First-principles data

[r2SCAN meta-GGA] YSc2AlN4 (space group No. 160): volume = 11.4 Å3/atom
[DFT (PBE)] GaAlO3 (space group No. 148): volume = 9.4 Å3/atom
[PBE+D3(BJ)] ordered MoS1.5Se0.5 (space group No. 156): volume = 17.8 Å3/atom
[r2SCAN+rVV10] ordered W0.25Mo0.75O2 (space group No. 25): volume = 11.3 Å3/atom
[DFT-LDA] anatase-type stannic oxide: volume = 13.5 Å3/atom [measured: SnO2 (P42/mnm): volume 11.91 Å³/atom (diffraction)]
[PBEsol+D3] In3P2As (space group Cm), Cm order with 39% unlike pairs: volume = 26.3 Å3/atom
[DFT (PBEsol)] CuTlO2 (space group P63/mmc): volume = 15.3 Å3/atom
[DFT (PBE)] LaCrGe2 (space group No. 63): volume = 21.8 Å3/atom
[MACE-MPA-0 (machine-learned potential)] beta-Ge3N4 (space group P63/m), started as P63: volume = 12.7 Å3/atom
[DFT (PBEsol)] wurtzite aluminium antimonide: volume = 29.3 Å3/atom [measured: AlSb (F-43m): volume 28.86 Å³/atom (diffraction)]
[r2SCAN meta-GGA] Mg2CdPb (space group No. 216): volume = 24.4 Å3/atom
[Stillinger-Weber (force field)] wurtzite ZnS (space group P63mc), started as wurtzite: volume = 19.7 Å3/atom [measured: volume 19.81 Å³/atom (diffraction)]